Simulation summary

| compound | space group | system | method | remark | result | measured |
|---|---|---|---|---|---|---|
| fluorite-type Al$_{2}$Cu | Fm$\bar{3}$m, no. 225 | - | optB86b-vdW | - | bulk modulus 98 GPa | Al2Cu (I4/mcm): bulk modulus = 117 GPa (powder, equation of state fit) |
| orthorhombic AsNbO$_{4}$ | Cmmm, no. 65 | - | DFT (PBEsol) | - | polycrystalline shear wave velocity 3.842 km s⁻¹; Debye temperature from elastic wave velocities 559.6 K | - |
| cubic Sr$_{2}$TiGeO$_{6}$ | Fm$\bar{3}$m, no. 225 | - | DFT (PBE) | doubtful | harmonic average of the effective mass of holes over crystal directions 1.086 m0 | - |
| wurtzite boron phosphide | - | at 2.5 GPa | r2SCAN meta-GGA | - | volume per atom 11.5 A^3/atom | BP (F-43m) at ambient pressure: volume = 11.77 Å³/atom (diffraction) |